## CaCuO2 (Cmmm), +1.5% uniaxial strain along [001]
PBEsol+DMFT results
largest local d moment surviving at long times in the paramagnet: 0.779 Bohr magnetons
largest instantaneous d-electron local moment: 0.915 Bohr magnetons

## niobium diarsenide (C2/m), -1% isotropic strain within the (100) plane
SevenNet-l3i5+D3(BJ) (machine-learned potential) results
V/N: 17.6 Å^3/atom
experiment: unstrained NbAs2 (C2/m): volume 18.01 Å³/atom (295 K, diffraction)

## iron(III) sulfide (P2_1/m)
PBEsol results
remark: without LO-TO splitting
maximum zone-center phonon frequency (no LO-TO splitting): 421 cm-1

## CdPtF6 (P-31c)
r2SCAN results
electron band mass: 1.62 m₀

## A15 Mo3Ge (Pm-3n)
MACE-MPA-0 (machine-learned potential) results
formation energy: -0.16 eV per atom
experiment: formation enthalpy -21 kJ/mol

## RbTiBr3 (P6_3/mmc), -1.6% isotropic strain within the (11-20) plane
PBEsol results
V/N: 28.1 Å^3/atom

## ordered Ga0.8Al0.2P (I-4m2)
CHGNet 0.3.0 (machine-learned potential) results
V/N: 20.9 Å^3/atom

## Sn8S3Se4Te (P4/mmm)
PET-OMat-S (machine-learned potential) results
remark: without LO-TO splitting
maximum zone-center phonon frequency (no LO-TO splitting): 196 cm-1

## Zr3Co2In3 (P-62m)
PET-OMat-S (machine-learned potential) results
compression modulus: 111 GPa

## WAs (P6_3/mmc)
r2SCAN results
crystallographic density Dx: 13.56 g/cm³
mean nearest-neighbour distance: 2.588 angstrom
lattice constant a: 3.097 angstrom
c lattice constant: 15.26 angstrom
average distance from the As site to its 6 nearest neighbors: 2.615 angstrom

## NbMo2O6 (P4_2/mnm)
PBEsol results
V/N: 11.2 Å^3/atom

## MgPb3Se2Te2 (R3m), -3% isotropic strain within the (10-10) plane
PBEsol results
V/N: 28.0 Å^3/atom

## Zr3Pd4As4 (I-42m)
r2SCAN results
crystallographic density Dx: 7.427 g/cm³
mean nearest-neighbour distance: 2.614 angstrom
lattice constant a: 6.105 angstrom
c lattice constant: 11.98 angstrom
average distance from the As site to its 4 nearest neighbors: 2.628 angstrom

## SnMo3S6Te2 (P3m1)
r2SCAN+D3(BJ) results
V/N: 20.6 Å^3/atom

## RbNiO6I (P312)
r2SCAN results
remark: doubtful
electron band mass: 3.23 m₀

## Zr2NbMoS8 (Imm2)
HSE06+D3(BJ) results
near-Fermi-level density of states (DOS, window half-width ≈ 0.4 eV): 0.168 states/eV per atom

## Cd2WVN4 (P-6m2)
PET-OMat-S (machine-learned potential) results
min. optical phonon freq. at Γ (imag. as negative): 13.58 cm-1

## MoCo3 (P-6m2)
HSE06 results
remark: doubtful: it relaxed to a cell whose proportions differ from the given one's by over 8%
magnetic moment: 1.46 μB per atom

## ordered ScVSi0.5Ge0.5 (I4mm)
LDA results
near-Fermi-level density of states (DOS, window half-width ≈ 0.2 eV): 1.190 states/eV per atom

## MoCr2C (Cmcm), +0.75% uniaxial strain along [100]
PET-OMat-S (machine-learned potential) results
V/N: 10.6 Å^3/atom

## ordered Co3Al2.5Ga1.5 (Pm)
r2SCAN results
formation energy: -0.33 eV per atom

## SrCd4Ge3 (P4/mmm)
MACE-MPA-0 (machine-learned potential) results
min. optical phonon freq. at Γ (imag. as negative): 25.65 cm-1

## Hf3Fe (Cmcm)
LDA results
near-Fermi-level density of states (DOS, window half-width ≈ 0.2 eV): 1.114 states/eV per atom

## C34H44 (P-1), pressurized to 1 GPa
rVV10 results
remark: doubtful: the cell isn't fully relaxed
electron band mass: 3.54 m₀

## Co4CuIn (F-43m), spin-parallel state
r2SCAN results
V/N: 12.9 Å^3/atom

## Pb5STe4 (R-3m)
MS2 results
formation energy: -0.39 eV per atom

## NbCo3Al2 (P4/mmm)
LDA results
near-Fermi-level density of states (DOS, window half-width ≈ 0.2 eV): 0.514 states/eV per atom

## GeF4 (C2/c)
r2SCAN+D3(BJ) results
crystallographic density Dx: 3.541 g/cm³
mean nearest-neighbour distance: 1.691 angstrom
interaxial angle β in the conventional cell: 117.0 degrees
average distance from the Ge site to its 4 nearest neighbors: 1.691 angstrom
experiment: GeF4 (phase not stated): density 3.148 g/cm³ (78 K)

## Mg3P2O8 (Cmce), -1% isotropic strain within the (001) plane
PBEsol results
remark: doubtful
hole eff. mass (directional harmonic avg.): 2.485 m₀

## ordered Sn0.125Si0.875C (R3m), -1% isotropic strain within the (0001) plane
PET-MAD-S 1.6 (machine-learned potential) results
strain energy Es: 3.553 meV/atom
average in-plane stress (tensile positive): -5.224 GPa

## BaCoRh4P2 (Immm)
PBEsol+DMFT results
largest local d moment surviving at long times in the paramagnet: 0.497 Bohr magnetons
largest instantaneous d-electron local moment: 1.463 Bohr magnetons
ratio of the quasiparticle effective mass to the band mass: 1.396

## Co2Pt (Cmcm), spin-parallel state
HISS results
computed E_gap: 0.00 eV